DFT results

CaHgO2 (P63/mmc) by PBEsol => mean atomic volume 17.0 Å³/atom
KYF4 (P4/mmm) by LDA => mean atomic volume 14.1 Å³/atom [expt.: KYF4 (P32): volume 15.83 Å³/atom (293 K, diffraction)]
VMn2 (I4/mmm) by r2SCAN => mean atomic volume 11.3 Å³/atom
Co2CuAl5 (Pm) by PBEsol => mean atomic volume 12.9 Å³/atom